cubic perovskite CaCsF3 (space group Pm-3m, No. 221), gap: G0W0, wavelength: 157, thickness: 500 by r2SCAN with independent particles and G0W0's gap → ion-clamped dielectric constant within the independent-particle approximation (IPA) 2.12
LiSmCu2P2 (space group P-3m1) by PBEsol, Reuss's bound at 300 K → PBEsol Reuss bulk modulus K_R at room temperature 97 GPa
GaZnTh (space group P-6m2, No. 187) by GGA-PBEsol → electron-phonon-coupling-weighted log-average phonon energy 9.4 meV, clean-limit London penetration depth 62 nm, superconducting coherence length in the clean limit 103 nm, spread of SC gap Δ(k) over the FS 42 %, λ_ep⟨(ħω)²⟩ 96 meV²
SnRhLu (space group P-62m, No. 189) by r2SCAN meta-GGA → density 10.93 g cm⁻³, formation energy with respect to competing phases -51 meV atom⁻¹, cohesive energy E_c 5.23 eV/atom, DOS at E_F 0.53 per eV per atom
LaThN2Br (space group P3m1) by r2SCAN+rVV10 → total magnetic moment per atom 0.00 μB per atom
Ti4ON3 (space group Pm-3m, No. 221) by GGA-PBEsol → minimum eigenvalue of the electron-phonon resistivity tensor ρ_e-ph at room temperature 22.98 micro-ohm cm, resistivity anisotropy ρ_max/ρ_min 1.00, line resistivity at 8 nm linewidth and 300 K (square cross-section) 27.8 micro-ohm cm
CdP4 (space group P2_1/c, No. 14) by r2SCAN meta-GGA → conduction-band effective mass 0.55 m₀
BaIn4P (space group Cmmm) by r2SCAN meta-GGA → mean atomic volume 28.8 Å³/atom
GeTe (space group Pmn2_1, No. 31) by optB86b-vdW → mean atomic volume 27.2 Å³/atom; vs experimental value: GeTe (Fm-3m): volume 27.16 Å³/atom (diffraction)
Ti11Li4B6O12 (space group P321, No. 150) by r2SCAN meta-GGA (remark: the magnetic order is undecided) → energy of the lowest non-ferromagnetic order relative to the ferromagnetic state 1 meV per magnetic atom
Cs2Se3S2 (space group Cm, No. 8) by G0W0 with spin-orbit coupling → calculated band gap E_g 2.27 eV
Pt2Y (space group Cmcm, No. 63) by r2SCAN meta-GGA → charge-current spin polarization P_j (majority spin positive) 0.0 %
Li3Ni2Si2 (space group R-3m) by r2SCAN meta-GGA → line resistivity at 8 nm linewidth and 300 K (square cross-section, r2SCAN) 17.1 micro-ohm cm
BiIn3O6 (space group R3) by HSE06 hybrid DFT → calculated band gap E_g 2.93 eV
CoCuBe2 (space group P4/mmm) by r2SCAN with the coupling to phonons → r2SCAN Sommerfeld coefficient 2.13 mJ/(mol K²)
Mo2NbTl3S6 (space group P-62m, No. 189) by r2SCAN, from the optical spectrum → Drude plasma energy ħω_p 4.58 eV